Computed values

According to PBE, Pb2OBr2 [Cmmm] has a formation energy of -0.9 eV per atom. Measurements on Pb2OBr2 (phase not stated) find a formation enthalpy of -511.7 kJ/mol, or -1.061 eV/atom (298 K).

At the r2SCAN level, TiNiGeSi [#6] shows a density of states within about 0.2 eV of the Fermi level of 0.553 states/eV per atom.

At the r2SCAN level, an ultrathin sheet of Bi2Te3 (bismuth telluride) shows an electron affinity of 4.4 eV.

At the vdW-DF2 level, CuBr2 (copper(II) bromide) [#164] shows a net magnetic moment of 0.3 μB per atom.

According to r2SCAN, Li3SbS4 [P-43m] has a volume of 29 Å³ per atom.

At the r2SCAN level, Sn3S2Se [#164] shows a formation energy of -0.4 eV per atom.

At the MACE-MPA-0 (machine-learned potential) level, CoCdB2 [#38] shows a volume of 11 Å³ per atom.

According to LDA, Ge3Hf3N8 [#174] has a mean electron effective mass of 0.32 electron masses.

According to r2SCAN, Bi3Fe2NiO9 [C2/m] has a net magnetic moment of 0.0 μB per atom.

According to PBE, Cu6SnSb [Pmm2] (-1.5% uniaxial strain along [001]) has a lattice constant a of 4.362 Å, a lattice constant b of 5.594 Å, a lattice constant c of 4.846 Å, a density of 8.732 g/cm³, a mean distance to the nearest neighbour of 2.649 Å and a shortest distance from Cu to its first shell of neighbours of 2.608 Å.

According to LDA, B2 cesium bromide (at 1.5 GPa) has a volume of 34 Å³ per atom.

At the r2SCAN level, In3AlB2N6 [#157] shows a hole mass (harmonic mean over directions) of 0.490 m_e.

At the r2SCAN level, Nb3Se4 [#176] (on the lattice of Nb3Te4) shows an elastic constant C33 of 80.81 GPa, an elastic constant C44 of 28.53 GPa, a Poisson's ratio (Hill average) of 0.041, a longitudinal speed of sound in a polycrystal of 2.530 km/s, a transverse speed of sound in a polycrystal of 1.750 km/s and an elastic Debye temperature of 190.1 K.

According to LDA, CoGeH3 [Cmcm] (on the lattice of CoSnH3) (remark: doubtful) has a largest spin moment on one atom of 0.000 μB.

At the SevenNet-0 (machine-learned potential) level, AuFeOTe [#67] shows a volume of 22 Å³ per atom.

At the PBE level, PbZrO3 [I4/m] (remark: doubtful: it includes the strain energy of another functional's geometry) shows a formation energy of -2.5 eV per atom.

At the PBE0@PBE level, HfSSe [#6] shows a calculated smallest direct gap of 1.872 eV.

At the vdW-DF-cx level, In2Te3 (indium(III) telluride) [#9] shows a volume of 36 Å³ per atom. Experimentally, In2Te3 (F-43m) has a volume of 35.18 Å³/atom (diffraction).

According to GW (G0W0 from PBE), ordered Sc0.5In0.5N [#123] has a calculated band gap of 1.4 eV.

According to LDA, PbCO4 [#125] has a volume of 10 Å³ per atom.

According to r2SCAN, Sn3Sb [#6] (on the lattice of Bi3Sb) (remark: doubtful) has a mean Fermi velocity of 7.174 10⁵ m/s.

According to r2SCAN+D3(BJ), Zr3CN2 [#12] (+3.6% shear strain between [001] and [010]) has a density of states within about 0.4 eV of the Fermi level of 0.278 states/eV per atom.

At the PBE level, Cu3Al5 [Pmm2] (-1.5% uniaxial strain along [001]) shows a longest distance from Cu to its first shell of neighbours of 2.884 Å and a mean transverse strain of 0.674 %.

At the PET-OMat-S+D3(BJ) (machine-learned potential) level, In3GaSe2S2 [#156] (-3% biaxial strain in the (0001) plane) shows an energy relative to the unstrained cell of 13.97 meV/atom and a mean in-plane stress, positive in tension of -2.940 GPa.